Simulation summary

Within DFT (PBEsol), trigonal calcium magnesium arsenide CaMg<sub>5</sub>As<sub>4</sub> (space group P-3m1, no. 164) (under biaxial strain of -1.5% in the (10-10) plane) is found to have an average volume per atom of 21.5 Å³ per atom.
hexagonal Hf<sub>4</sub>GaC<sub>2</sub>Se (space group P-6m2, no. 187) was studied in PET-OMAD-S (machine-learned potential), where its elastic constant C<sub>44</sub> equals 116.8 GPa, its Poisson's ratio (Voigt–Reuss–Hill average) equals 0.218, its longitudinal sound speed in the polycrystalline material equals 4.888 km s⁻¹, its S-wave velocity of the polycrystalline material equals 2.937 km s⁻¹ and its elastic-constant Debye temperature T<sub>D</sub> equals 386.2 K.
Within SevenNet-0 (machine-learned potential), cubic niobium chromium carbide NbCr<sub>3</sub>C<sub>4</sub> (space group Pm-3m, no. 221) (remark: doubtful: the cell and its end members may not have kept one structure) is found to have a mixing enthalpy with respect to Fm-3m NbC and Fm-3m CrC of 163.5 meV/atom.
Within PBEsol+DMFT, tetragonal Ta-Pd compound TaPd<sub>2</sub> (space group I4/mmm, no. 139) is found to have a largest persistent d-electron local moment in the paramagnet of 0.015 Bohr magnetons, a largest instantaneous d-shell magnetic moment of 0.814 Bohr magnetons and a quasi-particle mass in units of the bare band mass of 1.012.
tetragonal CaSiAs<sub>2</sub> (space group I-42d, no. 122) was studied in r2SCAN meta-GGA, where its calculated direct band gap equals 1.792 eV.
cubic lithium hexafluoroarsenate (LiAsF<sub>6</sub>) (space group Fm-3m, no. 225) was studied in PET-MAD-S 1.6 (machine-learned potential) (remark: without LO-TO splitting), where its maximum zone-center phonon frequency (no LO-TO splitting) equals 691 cm-1. As measured, LiAsF6 (R-3) has a highest zone-centre phonon of 712 cm⁻¹ (powder, infrared absorption).
rhombohedral strontium gold arsenide Sr<sub>2</sub>AuAs (space group R3m, no. 160) was studied in r2SCAN+D3(BJ), where its structural energy difference relative to the Fm-3m form equals 111.4 meV/atom.
Within DFT (PBEsol), monoclinic rubidium vanadium bromide RbVBr<sub>6</sub> (space group C2/m, no. 12) (at the lattice parameters of RbVCl<sub>6</sub>) is found to have a frequency of the lowest Γ-point optical mode (negative values denote imaginary frequencies) of 33.91 cm-1.
Within N12, Ta2Cu (space group I4/mmm) (remark: doubtful: the cell is unstable against strain in DFT) is found to have an elastic constant C<sub>11</sub> of 303.1 GPa, an elastic constant C<sub>12</sub> of 153.0 GPa, an elastic constant C<sub>13</sub> of 126.9 GPa, an elastic constant C<sub>33</sub> of 264.3 GPa and an elastic constant C<sub>44</sub> of 92.46 GPa.
B4N2PAs (space group P3m1) (at 12 GPa) was studied in rSCAN, where its average volume per atom equals 8.8 Å³ per atom.
tetragonal Cu<sub>2</sub>OSe (space group I-42d, no. 122) was studied in r2SCAN meta-GGA (remark: without LO-TO splitting), where its maximum zone-center phonon frequency (no LO-TO splitting) equals 459 cm-1.
Within HSE06 hybrid DFT, monoclinic Pt-Au compound PtAu<sub>5</sub> (space group C2/m, no. 12) (at 12 GPa) is found to have a DOS within ~0.2 eV of E<sub>F</sub> of 0.253 states/eV per atom.
tetragonal BiSbOS<sub>2</sub> (space group P4/nmm, no. 129) (under biaxial strain of -1.5% in the (001) plane) was studied in r2SCAN+D3(BJ) (remark: without LO-TO splitting), where its maximum zone-center phonon frequency (no LO-TO splitting) equals 510 cm-1.
Within SevenNet-0 (machine-learned potential), Mo3B2 (space group P4/mbm) is found to have a formation enthalpy of -0.48 eV atom⁻¹.
rhombohedral beryllium cadmium zinc sulfide BeCd<sub>2</sub>ZnS<sub>4</sub> (space group R3m, no. 160) was studied in PET-OMAD-S (machine-learned potential), where its G<sub>VRH</sub> equals 24.12 GPa, its E<sub>VRH</sub> equals 64.68 GPa, its elastic constant C<sub>11</sub> equals 95.45 GPa, its elastic constant C<sub>12</sub> equals 47.30 GPa, its elastic constant C<sub>13</sub> equals 47.47 GPa and its elastic constant C<sub>33</sub> equals 143.8 GPa.
Within r2SCAN meta-GGA, tetragonal calcium rhodium aluminum silicide CaRhAlSi<sub>2</sub> (space group I-4m2, no. 119) (remark: without LO-TO splitting) is found to have a maximum zone-center phonon frequency (no LO-TO splitting) of 420 cm-1.
hexagonal yttrium lithium aluminum germanide Y<sub>3</sub>LiAl<sub>3</sub>Ge<sub>2</sub> (space group P-62m, no. 189) was studied in DFT (PBEsol), where its intrinsic resistivity at 300 K equals 33.8 micro-ohm cm.
monoclinic Ti-W-Al compound Ti<sub>3</sub>WAl<sub>4</sub> (space group C2, no. 5) was studied in r2SCAN meta-GGA, where its DOS within ~0.2 eV of E<sub>F</sub> equals 0.758 states/eV per atom.
tetragonal Li4OBrI (space group I4mm, tetragonal) was studied in r2SCAN meta-GGA, where its average volume per atom equals 16.9 Å³ per atom.
cubic Zr-Ag-Cu compound ZrAgCu<sub>4</sub> (space group F-43m, no. 216) was studied in PET-OMat-S (machine-learned potential), where its average volume per atom equals 14.2 Å³ per atom.
Within DFT (PBEsol), MgSn5 (space group P-62m) (remark: without LO-TO splitting) is found to have a maximum zone-center phonon frequency (no LO-TO splitting) of 158 cm-1.
Sc2CF2 (space group R-3m) (+0.75% biaxial strain in the (0001) plane) was studied in rVV10, where its frequency of the lowest Γ-point optical mode (negative values denote imaginary frequencies) equals 164.0 cm-1.
Within r2SCAN+rVV10, tetragonal copper mercury scandium selenide CuHg<sub>2</sub>ScSe<sub>4</sub> (space group I-4, no. 82) is found to have a calculated band gap E<sub>g</sub> of 0.81 eV.
Within r2SCAN meta-GGA, orthorhombic scandium hafnium telluride Sc<sub>2</sub>HfTe<sub>4</sub> (space group Cmmm, no. 65) is found to have a DOS within ~0.2 eV of E<sub>F</sub> of 0.596 states/eV per atom.
orthorhombic calcium aluminum silicide CaAlSi (space group Cmcm, no. 63) was studied in r2SCAN meta-GGA, where its formation enthalpy equals -0.36 eV atom⁻¹.
L12 Ni3Pd (space group Pm-3m) was studied in DFT-LDA (remark: doubtful), where its ⟨v<sub>F</sub>⟩ equals 2.390 10⁵ m/s.
Within DFT (PBEsol), triclinic InLi2RbBr5Cl (space group P1, no. 1) is found to have a frequency of the lowest Γ-point optical mode (negative values denote imaginary frequencies) of 38.20 cm-1, a direction-averaged optical dielectric constant of 3.038 and a n<sub>avg</sub> (long-wavelength limit, mean over directions) of 1.743.
cubic strontium hafnium fluoride SrHfF<sub>6</sub> (space group Fm-3m, no. 225) (R-3 before relaxation) was studied in r2SCAN meta-GGA, where its average volume per atom equals 21.6 Å³ per atom. Experiment gives SrHfF6 (P21/c) a volume of 15.94 Å³/atom (293 K, diffraction).
Within DFT-LDA, CuAl2-type AgIn<sub>2</sub> (under biaxial strain of -4.5% in the (110) plane) (remark: without LO-TO splitting) is found to have a maximum zone-center phonon frequency (no LO-TO splitting) of 246 cm-1.
Within ωB97X, YSeO (space group Cmce) is found to have an average volume per atom of 18.4 Å³ per atom.
Within r2SCAN meta-GGA, Mg6Ag2Pd (space group P-3m1) (on the lattice of Mg6Rh2Pd) is found to have an intrinsic resistivity at 300 K of 3.9 micro-ohm cm.
Within DD-RSH-CAM, rhombohedral Mg<sub>2</sub>SeTe (space group R-3m, no. 166) (uniaxial strain ∥ [1-100]: +1%) is found to have a calculated band gap E<sub>g</sub> of 1.17 eV.